Simulation summary

compound	space group	method	remark	result	expt.
EuNi2Si2	No. 139	r2SCAN	-	largest atom-resolved magnetic moment 6.65 Bohr magnetons; μ_0M_s 0.00 T; modulus of the electron spin polarization P(EF) 0.0 %; energy of the lowest non-ferromagnetic order relative to the ferromagnetic state -25 meV per magnetic atom	-
Co2ZrGe	No. 225	r2SCAN	-	largest atom-resolved magnetic moment 1.21 Bohr magnetons; μ_0M_s 0.42 T; modulus of the electron spin polarization P(EF) 100 %; energy of the lowest non-ferromagnetic order relative to the ferromagnetic state 140 meV per magnetic atom	-
Sc3Mn3SiAs2	No. 189	r2SCAN	-	largest atom-resolved magnetic moment 3.23 Bohr magnetons; μ_0M_s 0.65 T; modulus of the electron spin polarization P(EF) 23 %; energy of the lowest non-ferromagnetic order relative to the ferromagnetic state 24 meV per magnetic atom	-
Gd4Ru3Pd	No. 229	r2SCAN	-	largest atom-resolved magnetic moment 7.11 Bohr magnetons; μ_0M_s 2.03 T; modulus of the electron spin polarization P(EF) 0.0 %; energy of the lowest non-ferromagnetic order relative to the ferromagnetic state 11 meV per magnetic atom	-
Eu2PaO4Cl	No. 123	r2SCAN	the magnetic order is undecided	largest atom-resolved magnetic moment 6.56 Bohr magnetons; μ_0M_s 1.20 T; modulus of the electron spin polarization P(EF) 100 %; energy of the lowest non-ferromagnetic order relative to the ferromagnetic state 4 meV per magnetic atom	-
TiOCl	No. 59	r2SCAN+D4	-	largest atom-resolved magnetic moment 0.65 Bohr magnetons; μ_0M_s 0.00 T; energy of the lowest non-ferromagnetic order relative to the ferromagnetic state -24.6 meV per magnetic atom	-
VNiPt6	No. 6	r2SCAN	the magnetic order is undecided	largest atom-resolved magnetic moment 1.31 Bohr magnetons; μ_0M_s 0.13 T; modulus of the electron spin polarization P(EF) 14 %; energy of the lowest non-ferromagnetic order relative to the ferromagnetic state -11 meV per magnetic atom	-
UZrCo2	Fm-3m	r2SCAN	-	largest atom-resolved magnetic moment 2.24 Bohr magnetons; μ_0M_s 0.15 T; modulus of the electron spin polarization P(EF) 40 %; energy of the lowest non-ferromagnetic order relative to the ferromagnetic state -94 meV per magnetic atom	-
C15b ZrNi5	-	r2SCAN	-	largest atom-resolved magnetic moment 0.70 Bohr magnetons; μ_0M_s 0.25 T; modulus of the electron spin polarization P(EF) 61 %; energy of the lowest non-ferromagnetic order relative to the ferromagnetic state 63 meV per magnetic atom	-
PuIr4B4	No. 86	r2SCAN	-	largest atom-resolved magnetic moment 4.80 Bohr magnetons; μ_0M_s 0.00 T; modulus of the electron spin polarization P(EF) 0.0 %; energy of the lowest non-ferromagnetic order relative to the ferromagnetic state -5 meV per magnetic atom	-
VCu2Ga5	I4/mmm	r2SCAN	-	largest atom-resolved magnetic moment 2.01 Bohr magnetons; μ_0M_s 0.00 T; modulus of the electron spin polarization P(EF) 0.0 %; energy of the lowest non-ferromagnetic order relative to the ferromagnetic state -40 meV per magnetic atom	-
Fe3GeTe2	No. 194	r2SCAN+rVV10	-	largest atom-resolved magnetic moment 2.77 Bohr magnetons; μ_0M_s 0.69 T; modulus of the electron spin polarization P(EF) 36 %; energy of the lowest non-ferromagnetic order relative to the ferromagnetic state 6 meV per magnetic atom	ordered moment 1.625 μB (for Fe, saturation moment per Fe at 0 K), saturation moment per atom 0.7391 μB (2 K, vibrating-sample magnetometry)
PrFe2Si2	I4/mmm	r2SCAN	4f moments left out	largest atom-resolved magnetic moment 2.68 Bohr magnetons; μ_0M_s 0.71 T; modulus of the electron spin polarization P(EF) 6 %; energy of the lowest non-ferromagnetic order relative to the ferromagnetic state 18 meV per magnetic atom	-
Sr3ThN3	No. 221	r2SCAN	-	largest atom-resolved magnetic moment 0.04 Bohr magnetons; μ_0M_s 0.07 T; modulus of the electron spin polarization P(EF) 1 %; energy of the lowest non-ferromagnetic order relative to the ferromagnetic state 12 meV per magnetic atom	-
Nb4VSn2Ge	No. 140	r2SCAN	-	largest atom-resolved magnetic moment 1.60 Bohr magnetons; μ_0M_s 0.00 T; modulus of the electron spin polarization P(EF) 0.0 %; energy of the lowest non-ferromagnetic order relative to the ferromagnetic state -112 meV per magnetic atom	-
USiAs	No. 11	r2SCAN	-	largest atom-resolved magnetic moment 1.85 Bohr magnetons; μ_0M_s 0.00 T; modulus of the electron spin polarization P(EF) 0.0 %; energy of the lowest non-ferromagnetic order relative to the ferromagnetic state -35 meV per magnetic atom	-
V3W2Si3	No. 193	r2SCAN	-	largest atom-resolved magnetic moment 1.52 Bohr magnetons; μ_0M_s 0.00 T; modulus of the electron spin polarization P(EF) 0.0 %; energy of the lowest non-ferromagnetic order relative to the ferromagnetic state -20 meV per magnetic atom	-
GdOCl	No. 59	r2SCAN+rVV10	-	largest atom-resolved magnetic moment 6.84 Bohr magnetons; μ_0M_s 0.00 T; energy of the lowest non-ferromagnetic order relative to the ferromagnetic state -5 meV per magnetic atom	-
ThScGe	No. 139	r2SCAN	the magnetic order is undecided	largest atom-resolved magnetic moment 0.31 Bohr magnetons; μ_0M_s 0.10 T; modulus of the electron spin polarization P(EF) 25 %; energy of the lowest non-ferromagnetic order relative to the ferromagnetic state 1.7 meV per magnetic atom	-
CmRu2C2	No. 70	r2SCAN	-	largest atom-resolved magnetic moment 6.69 Bohr magnetons; μ_0M_s 0.00 T; modulus of the electron spin polarization P(EF) 0.0 %; energy of the lowest non-ferromagnetic order relative to the ferromagnetic state -5 meV per magnetic atom	-
UPtAl	P-62m	r2SCAN	-	largest atom-resolved magnetic moment 2.16 Bohr magnetons; μ_0M_s 0.00 T; modulus of the electron spin polarization P(EF) 0.0 %; energy of the lowest non-ferromagnetic order relative to the ferromagnetic state -5 meV per magnetic atom	ordered moment 1.16 μB (for U, 2 K, polarized neutron diffraction), saturation moment per atom 0.46 μB (magnetisation along the easy c axis)
AcBeGe	No. 194	r2SCAN+rVV10	-	largest atom-resolved magnetic moment 0.15 Bohr magnetons; μ_0M_s 0.11 T; modulus of the electron spin polarization P(EF) 26 %; energy of the lowest non-ferromagnetic order relative to the ferromagnetic state 24 meV per magnetic atom	-
LiCaFe4P4	No. 65	r2SCAN	-	largest atom-resolved magnetic moment 1.46 Bohr magnetons; μ_0M_s 0.00 T; modulus of the electron spin polarization P(EF) 0.0 %; energy of the lowest non-ferromagnetic order relative to the ferromagnetic state -44 meV per magnetic atom	-
ZrV2Ga4	No. 139	r2SCAN	-	largest atom-resolved magnetic moment 1.43 Bohr magnetons; μ_0M_s 0.00 T; modulus of the electron spin polarization P(EF) 0.0 %; energy of the lowest non-ferromagnetic order relative to the ferromagnetic state -106 meV per magnetic atom	-
DyMgNi4	No. 216	r2SCAN	4f moments left out	largest atom-resolved magnetic moment 0.20 Bohr magnetons; μ_0M_s 0.09 T; modulus of the electron spin polarization P(EF) 37 %; energy of the lowest non-ferromagnetic order relative to the ferromagnetic state 5 meV per magnetic atom	-
La2GdAcO6	No. 6	r2SCAN	-	largest atom-resolved magnetic moment 6.85 Bohr magnetons; μ_0M_s 0.00 T; energy of the lowest non-ferromagnetic order relative to the ferromagnetic state -1 meV per magnetic atom	-
CeFeGe3	No. 107	r2SCAN	-	largest atom-resolved magnetic moment 1.44 Bohr magnetons; μ_0M_s 0.01 T; modulus of the electron spin polarization P(EF) 34 %	-
Gd7Y3Pd6	No. 189	r2SCAN	-	largest atom-resolved magnetic moment 7.22 Bohr magnetons; μ_0M_s 0.00 T; modulus of the electron spin polarization P(EF) 0.0 %; energy of the lowest non-ferromagnetic order relative to the ferromagnetic state -7 meV per magnetic atom	-
GdNiBC	P4/nmm	r2SCAN	the magnetic order is undecided	largest atom-resolved magnetic moment 6.92 Bohr magnetons; μ_0M_s 1.67 T; modulus of the electron spin polarization P(EF) 29 %; energy of the lowest non-ferromagnetic order relative to the ferromagnetic state 1 meV per magnetic atom	-
NiPtF6	No. 148	r2SCAN	-	largest atom-resolved magnetic moment 1.70 Bohr magnetons; μ_0M_s 0.25 T; energy of the lowest non-ferromagnetic order relative to the ferromagnetic state 2 meV per magnetic atom	saturation moment per atom 0.136 μB (LiSbF6 type, 4.2 K, magnetization vs 1/H)
LaScSi	No. 139	r2SCAN	-	largest atom-resolved magnetic moment 0.25 Bohr magnetons; μ_0M_s 0.15 T; modulus of the electron spin polarization P(EF) 61 %	-
Ba2RhPt2	No. 64	r2SCAN	the magnetic order is undecided	largest atom-resolved magnetic moment 0.28 Bohr magnetons; μ_0M_s 0.04 T; modulus of the electron spin polarization P(EF) 43 %; energy of the lowest non-ferromagnetic order relative to the ferromagnetic state -0.7 meV per magnetic atom	-